formula & space group & case & method & remark & result & experiment \\
\hline
AgCo₈Fe & P2/m, monoclinic & 1:1 superlattice & PBEsol+DMFT & - & largest persistent d-electron local moment in the paramagnet 2.261 μB; largest instantaneous d-electron local moment 2.589 μB & - \\
ordered ZnGa₀.₅Al₀.₅ & C2/m, monoclinic & - & r2SCAN-L & - & density of electronic states g(E) within roughly 0.4 eV on either side of the Fermi level 0.306 states/eV per atom & - \\
In2Ga2P2AsSb & P-4 & 2 + 2 superlattice & SevenNet-0 (machine-learned potential) & - & Hill-averaged shear modulus G_H 19.67 GPa; VRH-averaged elastic modulus E 52.17 GPa; Poisson's ratio ν_H in the Hill approximation 0.326; H_V (empirical estimate) 2.970 GPa; longitudinal wave velocity of the polycrystalline aggregate 3.920 km s⁻¹; S-wave velocity of the polycrystalline material 1.992 km s⁻¹ & - \\
tetragonal AgGaS₂ & - & - & HSE06 & - & cell volume per atom 21.7 Å³ per atom & volume = 21.15 Å³/atom (diffraction) \\
Cu₂LiP₂Y & P3̄m1, trigonal & - & mBEEF & doubtful: it includes the strain energy of another functional's geometry & formation energy from the elements -0.87 eV/atom & - \\
CuAgSc2S4 & I-4 & 1 + 1 superlattice & TASK & doubtful & m_h* (harmonic average over directions) 1.933 m_0 & - \\
CaNb₂O₆Sr & P4/mmm, tetragonal & 1:1 superlattice & MACE-MPA-0 (machine-learned potential) & - & Hill-averaged shear modulus G_H 68.23 GPa; VRH-averaged elastic modulus E 181.9 GPa; Poisson's ratio ν_H in the Hill approximation 0.333; longitudinal wave velocity of the polycrystalline aggregate 7.318 km s⁻¹; S-wave velocity of the polycrystalline material 3.662 km s⁻¹; Debye temperature from elastic wave velocities 515.4 K & - \\
MoO₂ & R3m, rhombohedral & - & HSE06 & - & median optical transition energy 5.081 eV & - \\